According to SCAN, Ag2CuBi (P3m1) (remark: doubtful) has a Fermi-surface average of v_F of 8.418 10⁵ m/s. According to PET-OMat-S (machine-learned potential), Fe2Co2PtNi7 (Pmm2) (+1.5% biaxial strain in the (001) plane) has an average volume per atom of 11.5 A^3/atom. At the SCAN level, AgIn (P3m1) (ε_[0001] = +1.6%, uniaxial) shows a Fermi-surface average of v_F of 9.784 10⁵ m/s, a strain energy of 0.835 meV/atom and an axial stress under uniaxial loading (tensile positive) of 0.559 GPa. At the PBEsol level, ordered Si0.5Ge0.5 (Cm) (+0.8% isotropic strain within the (010) plane) shows a calculated smallest valence-to-conduction band gap at the same k-point of 0.915 eV. According to PBEsol, GaBNSb (R3m) (under an applied pressure of 3 GPa) has a volumetric strain of -2.591 %. At the HSE06@PBE level, fergusonite yttrium tantalate (C2/c) shows a calculated band gap of 5.95 eV. In the lab, it shows a band gap of 5.0 eV (transmittance). According to PBE+D3(BJ), MoSSe (P-6m2) (+1% isotropic strain within the (0001) plane) (remark: doubtful) has a static dielectric constant of 14.2. At the HSE06 level, CaPbTi2O6 (P4mm) shows a calculated smallest valence-to-conduction band gap at the same k-point of 4.481 eV.